Computed values

compound  space group  case  theory  remark  result  expt.
Al₂PCl  P3m1  -  rev-vdW-DF2  -  computed band gap 0.6 eV  -
ordered MoS₀.₅Se₁.₅  P-3m1  -  PBE+D3(BJ)  -  computed band gap 0.4 eV  -
Hf₂Si₄CGe₅  P3m1  -  DFT-PBE  -  computed band gap 0.0 eV  -
ordered Ga₀.₅Al₀.₅As₀.₅Sb₀.₅  P3m1  (0001)-plane biaxial strain: +1%  DFT-HSE06  -  computed smallest direct gap 0.989 eV  -
Pt2CuAl6  I4/mmm  +1.5% biaxial strain in the (001) plane  MACE-MPA-0 (machine-learned potential)  -  energy relative to the unstrained cell 2.997 meV/atom; mean in-plane stress, positive in tension 1.906 GPa  -
Ag₂ZnIn₂S₅  P3m1  -  DFT (LDA)  -  computed band gap 0.0 eV  -
ordered Sc₀.₅In₀.₅N  R-3m  (0001)-plane biaxial strain: -2.4%  DFT-PBEsol  -  volume 11 Å³ per atom  -
IrCuAl₆  P-6m2  -  optB88-vdW  -  lowest optical phonon at the zone centre (negative if imaginary) -68.02 cm⁻¹  -
Ta3Nb3Sn2  R32  on the lattice of Ta3Nb3Ge2  LAK  -  density of states within about 0.2 eV of the Fermi level 1.112 states/eV per atom  -
Si4GeSn3  P2  -  vdW-DF  -  density of states within about 0.2 eV of the Fermi level 0.020 states/eV per atom  -
AgSn₄  P-6m2  -  DFT-r2SCAN  doubtful: it includes the strain energy of another functional's geometry  energy of formation 0.2 eV per atom  -
SnGeSiO₆  P2  -  DFT-r2SCAN  doubtful: it includes the strain energy of another functional's geometry  energy of formation -2.0 eV per atom  -
TiIrCo₂Si₄  Pm  -  DFT (LDA)  doubtful: it includes the strain energy of another functional's geometry  energy of formation -0.5 eV per atom  -
TiO₂(B)  C2/m  (001)-plane biaxial strain: +1.6%  DFT-PBEsol  -  volume 12 Å³ per atom  unstrained TiO2 (P42/mnm): volume = 10.38 Å³/atom (diffraction)
MnMoN₂  P-6m2  pressure: 12 GPa  DFT (LDA)  -  density of states within about 0.4 eV of the Fermi level 0.593 states/eV per atom; largest spin moment on one atom 1.913 μB  -
Ti₂NbMoC₄  R3m  strained +6.75% in shear between [0001] and [1-100]  DFT-PBE  -  density of states within about 0.2 eV of the Fermi level 0.388 states/eV per atom; energy relative to the unstrained cell 30.04 meV/atom; shear stress 13.34 GPa  -
Zn₂Al₅  C2/m  -  DFT-r2SCAN  -  volume 16 Å³ per atom  -
ordered W₀.₂₅Mo₀.₇₅N  P6₃mc  pressure: 5 GPa  DFT-r2SCAN  -  lattice constant a 5.696 Å; lattice constant c 5.650 Å; density 11.04 g/cm³; mean distance to the nearest neighbour 2.135 Å; shortest distance from Mo to its first shell of neighbours 2.160 Å; longest distance from Mo to its first shell of neighbours 2.203 Å  -
AlBN₂  Cm  (100)-plane biaxial strain: -0.8%  DFT-r2SCAN  -  computed band gap 3.7 eV  -
La₅YO₉  P3m1  (11-20)-plane biaxial strain: -0.75%  DFT-PBE  -  strain normal to the (11-20) plane 0.783 %  -
SmPtSi₃  I4mm  (001)-plane biaxial strain: -1.5%  DFT-PBE  -  strain normal to the (001) plane 1.352 %  -
ScNbN2O  Cmmm  +2% uniaxial strain along [010], other dimensions held  DFT-PBE  -  static permittivity 39  -
FeCoPtNi  Pmmm  +1% uniaxial strain parallel to [010]  DFT-PBE  doubtful  mean Fermi velocity 3.550 10⁵ m/s  -
ScSi₂TaO₈  I-4m2  -  DFT-PBEsol  -  elastic constant C33 492.3 GPa; elastic constant C44 110.9 GPa; Poisson's ratio (Hill average) 0.294; longitudinal speed of sound in a polycrystal 8.343 km/s; transverse speed of sound in a polycrystal 4.506 km/s; elastic Debye temperature 686.4 K  -
ZnCd₂F₂Br₄  I4/mmm  -  DFT-PBEsol  -  volume 29 Å³ per atom  -
Cs₃LuBr₆  Fm-3m  -  TASK  -  computed smallest direct gap 6.583 eV  -
Nb₂Cr₂CN  P4mm  (001)-plane biaxial strain: -0.75%  DFT (LDA)  -  density of states within about 0.2 eV of the Fermi level 0.395 states/eV per atom; energy relative to the unstrained cell 2.762 meV/atom; mean in-plane stress, positive in tension -5.666 GPa  -
Li₂O  Fm-3m  (001)-plane biaxial strain: +3.6%  SevenNet-l3i5 (machine-learned potential)  -  lowest optical phonon at the zone centre (negative if imaginary) 314.0 cm⁻¹  -
Hf₂Fe₄SnC  P4/mmm  fixed Ti₂Fe₄SnC cell  DFT-PBE  doubtful  density of states within about 0.2 eV of the Fermi level 0.218 states/eV per atom  -
Rb₂CoC₂O₆  Fdd2  -  PBE+U  -  volume 17 Å³ per atom  -
Sr4RuIrO8  C2/m  -1% biaxial strain in the (010) plane  DFT-PBEsol  -  volume 13 Å³ per atom  -
VNbCN  P4/mmm  (001)-plane biaxial strain: +2.4%  DFT-PBEsol  -  density of states within about 0.2 eV of the Fermi level 0.618 states/eV per atom; mean Fermi velocity 5.027 10⁵ m/s; energy relative to the unstrained cell 25.58 meV/atom; mean in-plane stress, positive in tension 16.69 GPa  -